- CoNi3Ge2O8 [Pmc21, #26]: r²SCAN maximum site-projected spin moment 2.680 Bohr magnetons
- CoNiGeSi [Pmc21, #26], -3% uniaxial strain along [100]: GGA-PBEsol V/N 12.2 Å3/atom
- Sn2WSiO8 [R3m, #160], at 1 GPa: HSEsol calculated Eg 3.05 eV
- Te-I, -1.5% biaxial strain in the (0001) plane: mBJ (remark: doubtful: so small a gap may close between the k-points) calculated Eg 0.07 eV [expt.: unstrained Te (P3121): band gap = 0.33 eV (0 K)]
- GeSb2Te4 [I-4m2, #119]: GGA-PBEsol formation energy -0.01 eV atom⁻¹ [expt.: GeSb2Te4 (phase not stated): formation enthalpy = -92 kJ/mol]
- Al3P2As [P3m1, #156], +1.6% biaxial strain in the (0001) plane: LDA V/N 21.3 Å3/atom
- bcc Fe: GGA-PBEsol V/N 11.0 Å3/atom [expt.: volume = 11.77 Å³/atom (300 K, diffraction)]
- AlVSi2S2 [P4mm]: SevenNet-l3i5 (machine-learned potential) (remark: without LO-TO splitting) highest phonon wavenumber at q = 0 (without LO–TO splitting) 409 cm-1